First-principles data

| formula | symmetry | system | measured | functional | result |
|---|---|---|---|---|---|
| NaIn2I3 | Immm | -4.5% biaxial strain in the (010) plane, other dimensions held | - | HSE06 | theoretical direct gap Eg,dir 2.215 eV |
| indium sulfide | R-3 | - | In2S3 (β, I41/amd): smallest direct gap 2.03 eV (300 K, optical) | HSE12+SOC | theoretical direct gap Eg,dir 1.834 eV |
| SrZnSi2N4 | I-4 | - | - | PBEsol | theoretical direct gap Eg,dir 2.088 eV |
| Be2Zn3Se4Te | Imm2 | - | - | HSE06 | theoretical direct gap Eg,dir 2.455 eV |
| ZnO | R3m | - | ZnO (P63mc): band gap 3.2 eV (bulk) | HSE06 | theoretical direct gap Eg,dir 2.459 eV |
| Al2ZrO5 | Cmcm | +0.5% biaxial strain in the (001) plane | - | HSE06 | theoretical direct gap Eg,dir 6.621 eV |
| ZrSn3S7Se | P3m1 | - | - | HSE06+D3(BJ) | theoretical direct gap Eg,dir 1.824 eV; direction-averaged hole mass mh (harmonic mean) 0.550 m_0; arithmetic mean of the Voigt and Reuss shear moduli 28.20 GPa; Hill-averaged Young's modulus 69.50 GPa; C11 144.1 GPa; C12 35.68 GPa |
| Na2PtSe2 | Cmc2_1 | +2.4% uniaxial strain along [010] | - | GW (G₀W₀@r²SCAN) | theoretical direct gap Eg,dir 2.631 eV |
| ordered YSc0.5In0.5N2 | Pmm2 | -1.2% uniaxial strain along [001] | - | r²SCAN | theoretical direct gap Eg,dir 1.177 eV |
| Ca4PbTe5 | I4/mmm | +5.4% shear strain between [100] and [001] | - | HSE06 | theoretical direct gap Eg,dir 1.692 eV; energy relative to the unstrained structure 5.326 meV atom⁻¹; tangential stress 0.959 GPa |
| K2NiF4-type dicalcium silicate | - | +3% biaxial strain in the (100) plane, other dimensions held | - | HSE06 | theoretical direct gap Eg,dir 6.700 eV; energy relative to the unstrained structure 20.80 meV atom⁻¹; mean in-plane stress (negative in compression) 10.00 GPa |
| rutile SnO2 | P42/mnm | +2.4% uniaxial strain along [001] | unstrained SnO2 (P42/mnm): band gap 3.6 eV (300 K, optical) | HSE06 | theoretical direct gap Eg,dir 2.616 eV |
| NiAs-type magnesium oxide | P6_3/mmc | - | MgO (Fm-3m): band gap 7.8 eV | PBEsol | theoretical direct gap Eg,dir 4.322 eV |
| ordered MgHf0.5Ti0.5N2 | P2/m | - | - | B3PW91 | theoretical direct gap Eg,dir 1.975 eV |
| zinc-blende cadmium sulfide | F-43m | - | band gap 2.4 eV (sphalerite) | PBE0 | theoretical direct gap Eg,dir 2.702 eV |
| HgZn2S2Se | Imm2 | - | - | SCAN+rVV10 | theoretical direct gap Eg,dir 0.894 eV |
| Cu2HgIn2Se3S2 | Cm | - | - | HSE06 | theoretical direct gap Eg,dir 0.703 eV |
| silicon carbide | P3m1 | +3% biaxial strain in the (11-20) plane | unstrained SiC (cubic, F-43m): smallest direct gap 6.0 eV (300 K) | GFN1-xTB (tight binding) | theoretical direct gap Eg,dir 2.760 eV |
| Ga3Al3TeSe2S3 | P31m | -2% biaxial strain in the (0001) plane | - | TASK | theoretical direct gap Eg,dir 2.559 eV |
| Ga3P2As | Pmn2_1 | - | - | PBEsol | theoretical direct gap Eg,dir 1.198 eV |
| ScAuSi | F-43m | - | - | PBEsol | theoretical direct gap Eg,dir 1.608 eV |
| GaAlSb2 | R3m | - | - | HSE06 | theoretical direct gap Eg,dir 0.964 eV |
| CsK4CuO2S | P4/mmm | - | - | HISS+SOC | theoretical direct gap Eg,dir 3.241 eV; direction-averaged hole mass mh (harmonic mean) 3.423 m_0; arithmetic mean of the Voigt and Reuss shear moduli 11.89 GPa; Hill-averaged Young's modulus 31.22 GPa; C11 48.66 GPa; C12 11.99 GPa |
| SrScAgSe3 | Cmcm | - | - | HSE06 | theoretical direct gap Eg,dir 2.013 eV |